DFT results

crystal; space group; system; functional; remark; ΔHf [eV atom⁻¹]; measured
trigonal In4Te2SeS; P3m1; -; PBE+D3(BJ); -; -0.37; -
tetragonal Sr2Zr2Ni3O8; I4/mmm; -; DFT (PBE); doubtful: it includes the strain energy of another functional's geometry; -1.85; -
monoclinic AgVSi2O6; C2/c; -; PBE+U; -; -2.60; -
Rb2ReF6; P-3m1; -; SevenNet-0 (machine-learned potential); -; -2.46; -
tetragonal Cs2PdBr4; P4/mmm; -; PET-OMAD-S (machine-learned potential); -; -1.32; -
cubic Ba2ZrTiO6; Fm-3m; -; DFT (PBE); -; -3.18; -
SnZrSiO6; P2; -; SevenNet-l3i5 (machine-learned potential); -; -2.38; -
rhombohedral LiNbF6; R-3; -; revTPSS; doubtful: it includes the strain energy of another functional's geometry; -3.09; -
rhombohedral Pb2SnHfO6; R3m; -; DFT (PBE); -; -2.00; -
hexagonal BVC2; P63mc; -; r2SCAN+rVV10; -; 0.34; -
AlBP2; -; sheet; PET-OMAD-S (machine-learned potential); -; 0.22; -
monoclinic PdP2; C2/c; -; r2SCAN meta-GGA; -; -0.50; -
Ca2HfMnBi4; P-4m2; -; PET-OMat-S (machine-learned potential); -; -0.31; -
famatinite Cu3SbS4; I-42m; -; DFT (PBEsol); -; -0.26; formation enthalpy = -248 kJ/mol (powder, 298 K, EMF)
orthorhombic TaTiSi2; Pmmm; -; PET-OMat-S (machine-learned potential); -; -0.38; -
monoclinic NbWRu2O8; P2/m; -; DFT (PBE); -; -1.67; -
W2SSe3; P-6m2; -; DFT-LDA; doubtful: it includes the strain energy of another functional's geometry; -0.71; -
monoclinic Na2Cr2B2O7; P21/m; -; PBE+U; -; -2.36; -
tetragonal Cs2AuPI6; P4/mmm; -; DFT (PBEsol); -; -0.83; -
rhombohedral LiScF4; R-3m; -; SevenNet-l3i5 (machine-learned potential); -; -3.55; -
monoclinic ZrO2; C2/m; -; DFT (PBE); -; -3.41; ZrO2 (monoclinic, P21/c): formation enthalpy = -1100.6 kJ/mol (298 K)
trigonal CdMgAsCl; P3m1; -; DFT-LDA; -; -0.58; -
Nd3Co2Si3; Cmcm; -; DFT (PBE); -; -0.61; -
VPtS4; P-3m1; -; rev-vdW-DF2; -; -0.70; -
tetragonal Ag5FCl4; I4/mmm; -; PET-MAD-S 1.6 (machine-learned potential); -; -0.70; -
rhombohedral HfZr4Se10; R-3m; -; MACE-MPA-0 (machine-learned potential); -; -1.11; -
tetragonal CaGe2; I4/mmm; -; DFT (PBE); -; -0.30; -
cubic LiIr2Sn; Fm-3m; -; r2SCAN+rVV10; -; -0.34; -
TaNb3P4; Cc; Cc order with 50% unlike pairs; DFT (PBEsol); -; -1.09; -
rhombohedral Ni4GeSi3; R3; -; DFT-LDA; doubtful: it includes the strain energy of another functional's geometry; -0.40; -
cubic NiCu; Pm-3m; -; DFT (PBE); doubtful: it includes the strain energy of another functional's geometry; 0.11; -
LiBSeTe; Pmm2; -; PBE+D4; doubtful: it includes the strain energy of another functional's geometry; -0.20; -